{"formula": "NO₂", "sg": "P2₁/c", "xc": "DD-r²SCANH", "calculated min. direct gap [eV]": 6.436}
{"formula": "Zr₃Pt₂NiSi₃", "sg": "Imm2", "xc": "DFT (r2SCAN)", "density [g cm⁻³]": 8.239, "mean distance to the closest neighbouring atom [angstrom]": 2.551, "a-axis length [angstrom]": 4.244, "cell length b [angstrom]": 12.73, "lattice parameter c [angstrom]": 6.020, "mean distance between the zirconium site and the 10 closest atoms [angstrom]": 2.844}
{"formula": "Ga7P5As2", "sg": "I-4m2", "xc": "DFT (PBEsol)", "remark": "doubtful", "electron band mass [mₑ]": 0.18}
{"formula": "LaYAl₂O₆", "sg": "Imm2", "case": "+1.6% axial strain along [100] at fixed cross-section", "xc": "DFT (PBEsol)", "calculated band-gap energy [eV]": 4.1}
{"formula": "CoNi3Al4", "sg": "P4/mmm", "xc": "hybrid DFT (HSE06)", "formation energy [eV per atom]": -0.7}
{"formula": "NiCu10Al3", "sg": "P3m1", "case": "at 12 GPa", "xc": "PET-OMat-S (machine-learned potential)", "average volume per atom [Å³/atom]": 12}
{"formula": "Y₂Fe₂In", "sg": "Cmmm", "case": "under biaxial strain of +0.8% in the (010) plane", "xc": "DFT (PBEsol)", "electronic DOS in a window of about ±0.2 eV centered on the Fermi energy [states/eV per atom]": 0.943, "strain energy [meV per atom]": 1.141, "mean in-plane stress (negative in compression) [GPa]": 1.169}
{"formula": "ordered Hf₀.₅Ti₀.₅CrN", "sg": "Pm", "xc": "WC", "electronic DOS in a window of about ±0.2 eV centered on the Fermi energy [states/eV per atom]": 0.651, "near-E_F spin polarization [%]": -9.22, "highest spin moment of any atom [Bohr magnetons]": 0.893}
{"formula": "r-TiAl₂", "case": "at 15 gigapascals", "xc": "MACE-MPA-0 (machine-learned potential)", "average volume per atom [Å³/atom]": 14, "measured": "TiAl2 (Cmmm) at ambient pressure: volume 16.09 Å³/atom (diffraction)"}
{"formula": "TiS₂", "sg": "C2/m", "xc": "r²SCAN+D3(BJ)", "average volume per atom [Å³/atom]": 22, "measured": "TiS2 (P-3m1): volume 19.14 Å³/atom (diffraction)"}
{"formula": "Nb₂Pt₇", "sg": "C2/m", "xc": "PET-OMat-S (machine-learned potential)", "remark": "without LO-TO splitting", "highest optical phonon frequency at Γ [cm⁻¹]": 286}
{"formula": "In₄Ta₂O₁₁", "sg": "P1̄", "xc": "DFT (PBEsol)", "hole eff. mass (directional harmonic avg.) [mₑ]": 1.842}
{"formula": "FeSn₄", "sg": "P4/mcc", "case": "under biaxial strain of +0.5% in the (001) plane", "xc": "DFT (PBEsol)", "ε_⊥ (normal to the (001) plane) [%]": -0.399}
{"formula": "orthorhombic GeS", "xc": "DFT (LDA)", "remark": "doubtful: it relaxed to a cell whose proportions differ from the given one's by over 8%", "average volume per atom [Å³/atom]": 19, "measured": "volume 20.48 Å³/atom (diffraction)"}
{"formula": "Pt₁₀CdIn", "sg": "Cmmm", "case": "+1.6% biaxial strain in (001), no Poisson relaxation", "xc": "DFT (r2SCAN)", "electronic DOS in a window of about ±0.4 eV centered on the Fermi energy [states/eV per atom]": 0.843, "strain energy [meV per atom]": 11.66, "mean in-plane stress (negative in compression) [GPa]": 7.011}
{"formula": "Hf₄CN₃", "sg": "Cmmm", "xc": "DFT (r2SCAN)", "average volume per atom [Å³/atom]": 12}
{"formula": "Rb₃CrTe₄", "sg": "I4̄3m", "xc": "r²SCAN+rVV10", "net magnetic moment μ [μB per atom]": 0.1}
{"formula": "SnGe₁₂Pb₃", "sg": "Pm", "xc": "DFT (r2SCAN)", "calculated band-gap energy [eV]": 0.0}
{"formula": "SmCoGe", "sg": "P4/nmm", "xc": "DFT (PBEsol)", "density [g cm⁻³]": 8.468, "mean distance to the closest neighbouring atom [angstrom]": 2.572, "a-axis length [angstrom]": 3.974, "lattice parameter c [angstrom]": 7.000, "mean distance between the germanium site and the 4 closest atoms [angstrom]": 2.358}
{"formula": "Hf₄AlC₂Se", "sg": "P6̄m2", "case": "+1.5% biaxial strain in (0001), no Poisson relaxation", "xc": "PET-MAD-S 1.6 (machine-learned potential)", "strain energy [meV per atom]": 7.345, "mean in-plane stress (negative in compression) [GPa]": 4.746}
{"formula": "Hf₃Fe₄Al", "sg": "R3̄m", "xc": "DFT (r2SCAN)", "electronic DOS in a window of about ±0.2 eV centered on the Fermi energy [states/eV per atom]": 0.645}
{"formula": "TaNb3As4Se4", "sg": "C2", "case": "at 10 GPa", "xc": "OFR2", "electronic DOS in a window of about ±0.4 eV centered on the Fermi energy [states/eV per atom]": 0.592}
{"formula": "CaB2Te4", "sg": "I4/m", "xc": "PET-OMAD-S (machine-learned potential)", "formation energy [eV per atom]": -0.1}
{"formula": "BI3", "sg": "P63/m", "xc": "DFT (r2SCAN)", "remark": "doubtful", "electron band mass [mₑ]": 2.02}